DFT results

PET-OMat-S (machine-learned potential) predicts that Co₂TaSi₃ in P4̄m2, No. 115 has a min. optical phonon freq. at Γ (imag. as negative) of 150.4 cm^-1.

MACE-MPA-0+D3(BJ) (machine-learned potential) gives Ga6Se5S in P3m1 (at 6 GPa) (remark: without LO-TO splitting) a top zone-centre optical mode of 336 cm^-1.

PBEsol gives bromellite (BeO) (+2.25% shear deformation between [11̄00] and [112̄0]) a ΔE vs. the undeformed cell of 1.691 meV/atom and a shear stress σ_s of 3.489 GPa.

r2SCAN gives Mg₂Cd₃Te₅ in I4̄m2, No. 119 (uniaxial strain ∥ [100]: +0.8%) a static ε_r of 9.2.

SevenNet-0 (machine-learned potential) predicts that V3Mn6AlGa2 in Immm has a volume of 12.3 Å³ per atom.

vdW-DF predicts that In₄NSb₃ in P3m1, No. 156 has a volume of 33.5 Å³ per atom.

TM predicts that In₂NAs in P3m1, No. 156 ((101̄0) plane strained biaxially by +3%) (remark: doubtful) has a mean carrier speed at the Fermi energy of 3.701 10⁵ m/s.

PBEsol predicts that Nb₂Co₃Pd in C2, No. 5 has a computed band-gap energy of 0.00 eV.

In experiments on Na2O (Fm-3m), the volume is 14.25 Å³/atom (diffraction). optB88-vdW predicts that Na₂O in Pnma, No. 62 has a volume of 13.4 Å³ per atom.

PBEsol gives RhCuTe₄ in P2/m, No. 10 ([100] axis strained by +1.6%, remaining dimensions unchanged) (remark: without LO-TO splitting) a top zone-centre optical mode of 215 cm^-1.

OFR2 predicts that SrFe₂O₆ in P3̄1m, No. 162 (remark: not the ground state) has a magnetic moment of 0.67 Bohr magnetons per atom.

TM predicts that W₄Mo₂C₃Si₃ in P3m1, No. 156 has a formation enthalpy of -0.17 eV atom⁻¹.

PET-OMAD-S (machine-learned potential) gives Au5Cu3 in P4/mmm a VRH shear modulus G of 34.12 GPa, a Hill-averaged Young's modulus of 95.44 GPa, an elastic stiffness coefficient c11 of 208.1 GPa, an elastic stiffness coefficient c12 of 129.1 GPa, an elastic stiffness coefficient c13 of 142.0 GPa and an elastic stiffness coefficient c33 of 171.0 GPa.

PBEsol predicts that TaNi₂Cu in I4̄m2, No. 119 has a B_0 of 226 GPa.

PBEsol gives WRh₂ in Immm, No. 71 (lattice parameters set to WCo₂ values) a N(E) within ~0.2 eV of E_F of 0.786 states/eV per atom and a mean carrier speed at the Fermi energy of 4.889 10⁵ m/s.

LDA predicts that MgK₂ZnF₆ in Fm3̄m, No. 225 has a computed band-gap energy of 5.42 eV.